When Ge6AsNO8F6 in R3 is calculated with rev-vdW-DF2, the atomic volume is 16.0 Å^3/atom. When V2SnPtS7Te in Cm is calculated with DFT (PBEsol), the atomic volume is 20.5 Å^3/atom. When Mg2Zn4In3GaO12 in Pm is calculated with DFT-LDA (remark: doubtful), the harmonic mean of the directional hole effective masses is 1.014 m₀. When As substituting for Ru in RuO2 in P42/mnm (1 in 8) is calculated with hybrid DFT (HSE06), the D(E) averaged from about 0.4 eV below to about 0.4 eV above EF is 0.246 states/eV per atom. We ran AM05 on BaAg2VSe2S2 in C2 and found that its magnetization M is 0.13 Bohr magnetons per atom. We ran LAK on neutral F_i in SnZnGe2O6 in R3 (40-atom host supercell, chemical potentials taken from the elemental phases) (remark: doubtful: it includes the strain energy of another functional's geometry) and found that its E_form is -1.98 eV. When In4Bi in C2/m is calculated with DFT (PBEsol), the atomic volume is 27.0 Å^3/atom. When RbAuSeS2 in C2/c is calculated with WC (remark: doubtful: it includes the strain energy of another functional's geometry), the heat of formation is -0.44 eV per atom. We ran DFT (r2SCAN) on Ca2Pd2Bi in P4/mbm and found that its D(E) averaged from about 0.2 eV below to about 0.2 eV above EF is 0.391 states/eV per atom. When the (010) surface of Ga2PAs in P21/m (9.8 Å film) is calculated with HSE12, the computed band gap is 1.58 eV. Experiment gives bulk Ga2PAs (alloy, F-43m) a band gap of 2.0 eV (300 K). When the (110) face of Nb3CN2 in P21 (8.8 Å thick layer) is calculated with hybrid DFT (HSE06), the D(E) averaged from about 0.2 eV below to about 0.2 eV above EF is 0.332 states/eV per atom. We ran rev-vdW-DF2 on Ga4Al2In2TeSe3S4 in Cm and found that its volumetric mass density is 4.336 g/cm^3, its nearest-neighbor distance averaged over all atoms is 2.480 Å, its unit cell dimension a is 32.72 Å, its b-axis lattice constant is 3.820 Å, its c is 6.597 Å and its angle between the a and c axes of the conventional cell is 101.4 °. When Ta2IrNi8 in C2/m is calculated with GAM (remark: doubtful: the average over energy may be far from the value at the Fermi level itself, and can even change the other way), the D(E) averaged from about 0.4 eV below to about 0.4 eV above EF is 1.026 states/eV per atom. When La_W in wolframite-type magnesium tungstate in P2/c (1/8 substitution) is calculated with mBEEF, the total spin moment per cell is 3 Bohr magnetons and the largest atomic spin magnetic moment is 0.697 Bohr magnetons. We ran DFT (r2SCAN) on the (100) surface of Cd3Hg2SeTe4 in Imm2 (9.1 Å film) and found that its conduction band minimum below the vacuum level is 4.11 eV. We ran r²SCAN+rVV10 on Ti6Ni3AgAl2 in I4mm and found that its heat of formation is -0.26 eV per atom.